Calculated properties

1. BaCuScS3 [Cmcm]: r2SCAN lattice thermal conductivity in its best direction at 300 K by the Boltzmann equation in r2SCAN 4.31 W/(m K), mean lattice thermal conductivity with one isotope of each element at 300 K by the Boltzmann equation in r2SCAN 3.17 W/(m K), share of the heat-carrying phonons' scattering that is by four-phonon collisions at 300 K by the Boltzmann equation in r2SCAN 8.6 %, free path beyond which half of the heat is carried at 300 K by the Boltzmann equation in r2SCAN 16.8 nm, lattice thermal conductivity along a at 300 K by the Boltzmann equation in r2SCAN 4.31 W/(m K), lattice thermal conductivity along b at 300 K by the Boltzmann equation in r2SCAN 2.37 W/(m K)
2. Li2SiO3 [Cmc2_1]: r2SCAN bulk modulus 82 GPa
3. BaPdCu [P-6m2]: LDA volume 23.1 Å³ per atom
4. HfSbTe [Immm]: Meep, on r2SCAN wire-grid extinction ratio at 365 nm 43.0 dB, wire-grid transmittance at 365 nm 62 %
5. Rb4NaLu3Ta2O12 [C2]: r2SCANh static dielectric constant 14.4
6. ScZrPd6 [Fm-3m], spin-orbit: if heavy: r2SCAN phonon-limited resistivity at 300 K along the best direction in r2SCAN, with any correction for spin-orbit coupling 5.58 μΩ cm, ratio of the highest to the lowest resistivity by direction in r2SCAN, with any correction for spin-orbit coupling 1.00, phonon-limited resistivity at 77 K by Ziman's formula in r2SCAN, with any correction for spin-orbit coupling 0.80 μΩ cm, rise of the phonon-limited resistivity with temperature at 300 K in r2SCAN, with any correction for spin-orbit coupling 0.365 % per K, Drude lifetime of the electrons at 300 K 54.4 fs, plasma energy in r2SCAN 4.01 eV
7. PNS [P2_12_12_1]: r2SCAN+D4 net magnetic moment 0.00 μB per atom
8. Zr13Tc2 [I4/m]: r2SCAN density 7.02 g/cm³, energy above competing phases 47 meV/atom, cohesive energy 5.85 eV/atom, states at Fermi level 1.19 per eV per atom
9. TiRuTe [F-43m], gap: HSE06, wavelength: 1550, thickness: 500: r2SCAN+rVV10 with independent particles and HSE06's gap spread of the onset of absorption between polarisations 0.00 eV, absorption coefficient at 1550 nm 0.00 per μm, limiting solar efficiency of a film 500 nm thick 15.8 %, electronic permittivity by independent particles 16.12
10. Co3BeSi4 [P4/mmm]: PBEsol bulk modulus 189 GPa
11. V4SiC3 [P63/mmc], (10-11) surface: r2SCAN surface energy 1.99 J/m²
12. B20 OsSi: r2SCAN volume 13.5 Å³ per atom [measured: volume 13.22 Å³/atom (diffraction)]
13. Sc4AlN4 [I4/mmm]: r2SCAN bulk modulus 190 GPa
14. Sr3Ge2P2 [P2_1/m]: r2SCAN+rVV10 density 3.75 g/cm³, energy above competing phases 109 meV/atom, cohesive energy 3.89 eV/atom, states at Fermi level 0.20 per eV per atom
15. SiPF7 [Pmn2_1], (012) slab: r2SCAN+rVV10 surface energy 0.11 J/m²
16. CaYbSe2 [R-3m]: HSE06 calculated least direct gap 1.71 eV, calculated band gap with spin-orbit coupling 1.01 eV, density 5.84 g/cm³, energy above competing phases 0 meV/atom
17. SrThOs4B4 [F222]: r2SCAN, with independent particles film's extinction coefficient k at 193 nm 1.91, film's refractive index n at 193 nm 2.04, thickness for an optical density of 3 at 193 nm 55 nm
18. BiCdI2 [P-3m1]: HSE06 calculated least direct gap 0.66 eV
19. LaTe2S [Cmcm]: r2SCAN+rVV10 difference between the highest and the lowest plasma frequency 7.72 eV
20. InS [C2/m]: TASK calculated excess of the least direct gap over the band gap in TASK 0.00 eV
21. zinc blende ZnS [F-43m], temperature: 300: r2SCAN lattice thermal conductivity in its best direction at 300 K by the Boltzmann equation in r2SCAN 35.96 W/(m K), mean lattice thermal conductivity with one isotope of each element at 300 K by the Boltzmann equation in r2SCAN 40.50 W/(m K), share of the heat-carrying phonons' scattering that is by four-phonon collisions at 300 K by the Boltzmann equation in r2SCAN 18.5 %, free path beyond which half of the heat is carried at 300 K by the Boltzmann equation in r2SCAN 290.4 nm, lattice thermal conductivity along a at 300 K by the Boltzmann equation in r2SCAN 35.96 W/(m K), lattice thermal conductivity along b at 300 K by the Boltzmann equation in r2SCAN 35.96 W/(m K) [measured: thermal conductivity 0.27 W/(cm K) (cubic, 300 K)]
22. Fe3As [Cmcm], double counting: fixed, bands: r2scan, kelvin: 600: r2SCAN+DMFT at 600 K with a fixed double counting, paramagnetic, with an assumed rate for phonons resistivity at 600 K by DMFT 151 μΩ cm, paramagnet's Seebeck coefficient at 600 K by DMFT -6 μV/K
23. SnSiO4 [Cmcm]: r2SCAN density 4.96 g/cm³, energy above competing phases 118 meV/atom, cohesive energy 5.54 eV/atom
24. Y2ZnO2 [I4/mmm]: r2SCAN least plasma energy over polarisations 1.62 eV, ratio of the second-greatest to the greatest of the three principal plasma energies 1, share of sunlight that a flat surface absorbs 49 %, transmittance of daylight through a film 10 nm thick 68 %, plasmonic quality −ε1/ε2 at 633 nm 0.37, reflectance at 633 nm 45 %